DFT results

Crystal & Symmetry & System & Method & Remark & Result & measured \\
\hline
monoclinic Ag$_3$BiSe$_4$ (silver bismuth selenide) & #12 & (001) face & the study of adsorption in HSE06 (starting from r2SCAN+rVV10's structures) & on one of two sides that nearly tie & adsorption energy of O by HSE06 1.99 eV; adsorption energy of O less that of S by HSE06 1.83 eV & - \\
zinc-blende AlAs & F-43m & - & G0W0@r2SCAN (with r2SCAN's spin-orbit coupling added) & - & calculated least direct gap by G0W0 with spin-orbit coupling 3.16 eV; calculated excess of the least direct gap over the band gap by G0W0 with spin-orbit coupling 0.81 eV & - \\
cubic ZrCo$_4$Al intermetallic & #216 & (100) face & DFT-r2SCAN & - & work function 4.52 eV & - \\
hexagonal Nb$_4$GaGeC$_2$ & #187 & (20$\bar{2}$1) face & DFT-r2SCAN & - & surface energy 2.10 J/m² & - \\
orthorhombic HfRhSi (hafnium rhodium silicide) & #62 & (112) face & DFT-r2SCAN & - & work function 4.35 eV & - \\
monoclinic PbZrO$_4$ (lead zirconium oxide) & #13 & - & G0W0@r2SCAN (with r2SCAN's spin-orbit coupling added) & - & calculated least direct gap by G0W0 with spin-orbit coupling 3.54 eV; calculated excess of the least direct gap over the band gap by G0W0 with spin-orbit coupling 0.14 eV & - \\
orthorhombic Mg$_4$HgS$_5$ (magnesium mercury sulfide) & #36 & - & r2SCAN+rVV10 & - & volume 23.0 Å³ per atom & - \\
tetragonal Cu$_2$MgSiS$_4$ & #121 & face: (0 0 1) & r2SCAN+rVV10, with faces that a learned potential relaxed and DFT didn't & - & formation energy of a 5 nm particle, from slabs that a learned potential relaxed and DFT didn't -0.742 eV per atom & - \\
Ti2Ta2C3 & C2/m & (001) surface & DFT-r2SCAN & on (001), next to Ta and Ti & energy of H2O's fragments side by side in r2SCAN -3.87 eV & - \\
La3Ni2Ga3 & Cmcm & - & DFT-r2SCAN & - & density 6.97 g/cm³; energy above competing phases 63 meV/atom; cohesive energy 4.27 eV/atom; states at Fermi level 0.74 per eV per atom & - \\
monoclinic SrWN$_3$ (strontium tungsten nitride) & #14 & (10$\bar{1}$) face & DFT-r2SCAN & - & surface energy 0.98 J/m² & - \\
monoclinic Bi$_3$InS$_6$ (bismuth indium sulfide) & #11 & - & optB86b-vdW & - & magnetic moment 0.00 μB per atom & - \\
orthorhombic diruthenium trisilicide & - & interstitial sodium atom & the study of a defect (r2SCAN, against HSE06's band edges) & - & defect's formation energy in mid-gap, under the growth that favours it 3.00 eV; interstitial's formation energy in mid-gap, from its element 3.00 eV & - \\
monoclinic Li$_6$Mn$_2$O$_7$ (lithium manganese oxide) & #15 & - & r2SCAN+U & - & volume 8.4 Å³ per atom & - \\
triclinic Cu$_{20}$O$_8$(AsO$_4$)$_7$(PO$_4$) & #1 & - & r2SCAN+U & - & magnetic moment 0.00 μB per atom & - \\
Tl24Zn7GeCl40 & I-4m2 & - & HSEsol & - & magnetic moment 0.00 μB per atom & - \\
monoclinic Cu$_2$CdGeSe$_3$S & #8 & (111) face & r2SCAN+rVV10 & - & surface energy 0.60 J/m² & - \\
orthorhombic Li$_2$BaIn intermetallic & #59 & - & DFT-r2SCAN & - & density 3.66 g/cm³; energy above competing phases 19 meV/atom; cohesive energy 2.21 eV/atom; states at Fermi level 0.78 per eV per atom & - \\
SnHgAg2Te3S & Cm & - & HSE06 with spin-orbit coupling & - & band gap with spin-orbit coupling in HSE06 0.37 eV; spin splitting at the valence edge in HSE06 125 meV; linear coefficient of the valence edge's spin splitting in HSE06 1.82 eV Å; share of Rashba's pattern in the valence edge's spins in HSE06 51 %; share of the valence edge's spins on one axis in HSE06 98 %; overall share of the valence edge's spins on one axis in HSE06 79 % & - \\
tetragonal barium ditelluride & #140 & - & DFT-HSE06 & - & complexity factor of the holes in HSE06 1.4; hole mass in HSE06, in the lightest direction 0.29 mₑ; hole mass in HSE06, in the heaviest direction 1.76 mₑ; least vertical distance from the holes' band to the next, near its edge, in HSE06 1.17 eV; assured complexity factor of the holes in HSE06 1.4; assured density-of-states mass of the holes in HSE06 0.51 mₑ & - \\
MgZn7Se8 & F-43m & (110) surface & the study of adsorption in HSE06+D4 (starting from r2SCAN's structures) & on one of two sides that nearly tie & adsorption energy of CO by HSE06+D4 -0.56 eV & - \\
cubic Li$_2$Pt$_3$B (lithium platinum boride) & #212 & - & DFT-r2SCAN & - & volume 13.0 Å³ per atom & volume 12.84 Å³/atom (diffraction) \\
orthorhombic Y$_2$CrSbO$_7$ & #74 & - & r2SCAN+U & the magnetic order is undecided & largest atomic moment 2.48 μB; magnetisation 0.26 T; lead of parallel spins over the best other order 0.0 meV per magnetic atom & Y2CrSbO7 (pyrochlore, Cr/Sb disordered, Fd-3m): saturation moment per atom 0.2355 μB (powder, in a saturating field, SQUID magnetometry) \\
monoclinic dithulium trisulfide & #11 & palladium on the thulium site & r2SCAN, against HSE06's band edges & 4f levels left out & defect's acceptor level, above the valence-band top 0.49 eV; defect's deepest level, from the nearer band edge 0.49 eV & - \\